| Formula | Symmetry | Case | Functional | Remark | Result | measured |
|---|---|---|---|---|---|---|
| rhombohedral GaAlP₂ | #160 | R3m order with 38% unlike pairs | PBE | - | volumetric mass density 3.158 g/cm^3; mean nearest-neighbour distance 2.382 Å; lattice constant a 3.894 Å; c-axis length 76.26 Å | - |
| chlorargyrite (silver chloride) | - | +4.5% shear strain between [001] and [110] | r2SCAN+rVV10 | - | strain energy 0.590 meV atom⁻¹; τ 0.201 GPa | - |
| cubic CuAlCr₄S₈ | #216 | at 12 GPa | HSE06 | - | calculated electronic band gap 1.19 eV | - |
| tetragonal GaBP₂ | #115 | - | GW (G₀W₀@PBEsol) | - | calculated min. direct gap 1.416 eV | - |
| trigonal YGaN₂ | #156 | - | PBEsol | doubtful | static dielectric constant κ 14.3 | - |
| ReSSe | P3m1 | - | optB88-vdW | - | electronic DOS in a window of about ±0.4 eV centered on the Fermi energy 0.872 states/eV per atom | - |
| trigonal InGa₅P₆ | #156 | - | PBEsol | - | volume per atom 20.9 Å3/atom | - |
| B20 rhodium germanide | #198 | - | PET-OMat-S (machine-learned potential) | - | volume per atom 14.9 Å3/atom | RhGe (Pnma): volume 15.01 Å³/atom (diffraction) |
| Mo4STe7 | P3m1 | -1.2% biaxial strain in the (0001) plane | PBE | doubtful: the gap is so narrow that the bands may be crossed or inverted | calculated electronic band gap 0.06 eV | - |
| tetragonal Pb₂FeNbO₆ | #123 | +0.8% uniaxial strain along [001] | PET-OMat-S (machine-learned potential) | - | volume per atom 13.4 Å3/atom | - |
| trigonal AgCu₂Au | #156 | - | PBEsol | - | ΔEf 0.07 eV per atom | - |
| orthorhombic Pb₃S₂Te | #63 | - | r2SCAN+rVV10 | - | ΔEf -0.60 eV per atom | - |